Computed values

At the GW (G₀W₀@HSE06) level, 1T-HfS2 in P-3m1 shows a calculated direct band gap of 3.149 eV. According to HSE06, In3Al2AsSb4 in R3m (at 3 GPa) has a calculated direct band gap of 0.499 eV. At the HSE06 level, InGaB2N4 in R3m, rhombohedral shows a calculated direct band gap of 1.931 eV. According to SCAN+rVV10, yttrium indium oxide in Pna21, orthorhombic (fixed BiInO3 cell) has a calculated direct band gap of 2.720 eV. At the mBJ level, Cs3NaTe in Pm-3m, cubic shows a calculated direct band gap of 0.760 eV. At the HSE06 level, Al3B2As5 in Imm2, orthorhombic (+1.5% equibiaxial strain in (100)) shows a calculated direct band gap of 1.481 eV, an E_strain of 6.034 meV atom⁻¹ and a mean in-plane stress σ∥ (positive = tensile) of 3.346 GPa. At the LDA level, monoclinic hafnia in P21/c, monoclinic (pressure: 2 GPa) shows a calculated direct band gap of 3.850 eV. Experiment gives HfO2 (monoclinic, P21/c) at ambient pressure a smallest direct gap of 5.61 eV (powder, 300 K, diffuse reflectance). At the DD-r2SCANH level, CdSiAsP in I212121, orthorhombic (fixed ZnSiAsP cell) shows a calculated direct band gap of 2.099 eV. According to DD-r2SCANH, ZnHfN2 in R-3m, rhombohedral has a calculated direct band gap of 3.327 eV. At the r2SCAN level, SrLa2SnO6 in R-3, rhombohedral shows a calculated direct band gap of 4.911 eV. At the HSE06 level, Al2Ga3P4Sb in R3m, rhombohedral shows a calculated direct band gap of 0.661 eV and a reciprocal of the direction-averaged inverse hole effective mass of 0.220 mₑ. According to rSCAN, tetragonal BTO in P4mm, tetragonal (-2.4% equibiaxial strain in (110), other strain components zero) has a calculated direct band gap of 2.615 eV. In experiments on unstrained BaTiO3 (tetragonal, P4mm), the smallest direct gap is 3.13 eV (single crystal, 298 K, from k^2 extrapolation, optical absorption edge). According to PBEsol, Al4BNP4 in R3m, rhombohedral has a calculated direct band gap of 0.414 eV. According to PBEsol, Au2HPS4 in P1, triclinic (+1% equibiaxial strain in (001)) has a calculated direct band gap of 1.752 eV. According to HSE06, strontium peroxide in C2/c, monoclinic (pressure: 5 GPa) has a calculated direct band gap of 4.624 eV. According to HSE06, Li2MgZnSb2 in P-4m2, tetragonal has a calculated direct band gap of 1.524 eV.